DFT results

Within PET-OMat-S (machine-learned potential), SnGeSe₂ in R3̄m, No. 166 (-3% equibiaxial strain in (112̄0)) is found to have a volume per atom of 24 Å³/atom.
Al₃CoTi₂ in P4mm, No. 99 (external pressure of 2.5 GPa) was studied in WC, where its volume per atom equals 14 Å³/atom.
Within WC, paraelectric lithium niobate in R3̄c, No. 167 is found to have a volume per atom of 11 Å³/atom. Experimentally, it has a volume of 10.29 Å³/atom (diffraction).
zincblende gallium nitride (uniaxial strain ∥ [111]: +1%) was studied in DFT (PBEsol), where its volume per atom equals 11 Å³/atom. As measured, unstrained GaN (P63mc) has a volume of 11.52 Å³/atom (diffraction).
Ti3Al5 in Pmmm (+2% uniaxial strain along [100]) was studied in EAM (force field), where its volume per atom equals 17 Å³/atom.
Mn₂NCl in P3m1, No. 156 (-1.2% equibiaxial strain in (0001)) was studied in DFT (PBE), where its volume per atom equals 13 Å³/atom.
Within DFT (PBEsol), Zr₅Hf₂N₇ in C2/m, No. 12 (-1.2% equibiaxial strain in (010)) is found to have a volume per atom of 11 Å³/atom.
Within DFT (PBE), barium iron niobate (Ba₂FeNbO₆) in P4/mmm, No. 123 (-1.5% equibiaxial strain in (001)) (remark: not the ground state) is found to have a volume per atom of 14 Å³/atom.